DFT results

Q: What does PBE give for ZnPtF6 (space group R-3m)?
A: The cell volume per atom is 19.5 Å^3/atom.
As measured, ZnPtF6 (R-3) has a volume of 12.37 Å³/atom (diffraction).

Q: What does PET-OMat-S (machine-learned potential) give for GeSi2N4 (space group No. 6) (+0.5% biaxial strain parallel to (100))?
A: The strain energy Es is 0.688 meV atom⁻¹ and the mean in-plane normal stress in the tension-positive convention is 1.969 GPa.

Task: estimate the revTPSS result for InAl5N6 (space group No. 8).
Answer: electron effective mass m* 0.26 m₀

Q: What does MACE-MPA-0 (machine-learned potential) give for Ti3Hf2CrN6 (space group No. 174)?
A: The polycrystalline shear modulus in the Voigt-Reuss-Hill approximation is 87.50 GPa, the Young's modulus (Voigt–Reuss–Hill average) is 230.8 GPa, the elastic constant C11 is 333.0 GPa, the elastic constant C12 is 200.5 GPa, the elastic constant C13 is 93.38 GPa and the elastic constant C33 is 472.1 GPa.

Task: estimate the PET-OMAD-S (machine-learned potential) result for WZ InP.
Answer: polycrystalline shear modulus in the Voigt-Reuss-Hill approximation 29.91 GPa, Young's modulus (Voigt–Reuss–Hill average) 77.56 GPa, total energy per atom referenced to the zinc-blende (B3) structure 3.19 meV atom⁻¹, polycrystalline Poisson's ratio ν (Hill average) 0.297, HV (empirical estimate) 4.516 GPa and vL (polycrystal) 4.661 km s⁻¹
Experiment gives InP (F-43m) a shear modulus of 34.3 GPa (isotropic average of measured elastic constants), a Young's modulus of 89 GPa, a Poisson's ratio of 0.36 and a longitudinal speed of sound of 5.13 km/s. Experiment gives InP (sphalerite, F-43m) a Knoop hardness of 535 kgf/mm² (H15 load).

Task: estimate the LDA result for ordered ReS1.5Se0.5 (space group No. 156).
Answer: N(E) within ~0.2 eV of EF 0.814 states/eV per atom and maximum site-projected spin moment 0.000 Bohr magnetons

Task: estimate the r²SCAN result for PdAuPb4 (space group I422) (+1.2% biaxial strain in the (001) plane).
Answer: cell volume per atom 25.2 Å^3/atom

Task: estimate the PBEsol result for HfCo6Ge6 (space group No. 191) (+1.2% biaxial strain parallel to (0001)).
Answer: cell parameter a 5.039 Å, c 7.637 Å, volumetric mass density 9.571 g/cm3, average nearest-neighbor distance ⟨dNN⟩ 2.421 Å, shortest bond length from Hf to its first coordination sphere 2.594 Å and longest Hf bond length in the first coordination shell 3.158 Å

Task: estimate the PBE result for ordered Hf0.5Zr0.5GeO4 (space group No. 82) (+1% [110] uniaxial strain).
Answer: cell volume per atom 10.7 Å^3/atom

Q: What does rev-vdW-DF2 give for PdSeS (space group No. 29) (-0.8% biaxial strain parallel to (001))?
A: The cell parameter a is 5.726 Å, the unit cell dimension b is 5.631 Å, the c is 7.592 Å, the volumetric mass density is 5.901 g/cm3, the average nearest-neighbor distance ⟨dNN⟩ is 2.297 Å and the shortest bond length from Se to its first coordination sphere is 2.274 Å.

Task: estimate the BLYP result for ordered Sn0.25Ge0.25Si0.5O2 (space group No. 44) (+1% biaxial strain parallel to (010)).
Answer: electron effective mass m* 0.31 m₀

Q: What does PBE give for Nb3CrO8 (space group No. 71)?
A: The formation energy per atom is -2.48 eV atom⁻¹.

Task: estimate the PBE result for YSc2AlN4 (space group No. 66) (remark: doubtful).
Answer: electron effective mass m* 0.25 m₀

Task: estimate the PET-OMat-S (machine-learned potential) result for Sr2CrCoO6 (space group P4/mmm).
Answer: elastic constant C44 97.65 GPa, polycrystalline Poisson's ratio ν (Hill average) 0.282, vL (polycrystal) 6.239 km s⁻¹, S-wave velocity of the polycrystalline material 3.436 km s⁻¹ and elastic-constant Debye temperature TD 504.1 K

Q: What does BLYP give for TiRuO4 (space group No. 14) (at 10 GPa)?
A: The N(E) within ~0.4 eV of EF is 0.638 states/eV per atom, the spin polarisation near the Fermi level is -4.21 % and the maximum site-projected spin moment is 0.095 Bohr magnetons.

Q: What does mBJ give for MgCdHgSe3 (space group No. 156) ((11-20)-plane biaxial strain: +1.6%, cell clamped out of plane)?
A: The direction-averaged hole mass mh (harmonic mean) is 0.361 m₀.

Q: What does LDA give for ZrSnS4 (space group P2/m) (at 1 GPa)?
A: The computed VBM–CBM gap is 0.00 eV.

Task: estimate the revPBE result for Ca2Ni6P5 (space group I4/mmm) (at 2 GPa).
Answer: N(E) within ~0.4 eV of EF 0.546 states/eV per atom

Task: estimate the PBEsol result for Na2Ag3Cl5 (space group No. 12) (-1% biaxial strain parallel to (100)).
Answer: longest Na bond length in the first coordination shell 2.812 Å and strain component in the direction normal to (100) 1.254 %

Q: What does WC give for ordered ZnS0.8Se0.2 (space group No. 8)?
A: The formation energy per atom is -0.78 eV atom⁻¹.

Q: What does PBEsol give for WP2 (space group No. 12)?
A: The N(E) within ~0.2 eV of EF is 0.270 states/eV per atom.

Task: estimate the LDA result for NaCuS (space group No. 129) (remark: without LO-TO splitting).
Answer: highest Γ-point phonon frequency 282 cm-1

Task: estimate the PBEsol result for MgZnSe2 (space group R3m) (+1.5% uniaxial strain along [0001]).
Answer: strain energy Es 1.253 meV atom⁻¹ and stress along the uniaxial loading direction (positive for tension) 1.169 GPa

Task: estimate the SevenNet-0+D3(BJ) (machine-learned potential) result for wurtzite CdSe (space group P63mc) (+1.5% biaxial strain in the (0001) plane, other dimensions held).
Answer: lowest zone-center optical phonon frequency (negative if imaginary) 34.46 cm-1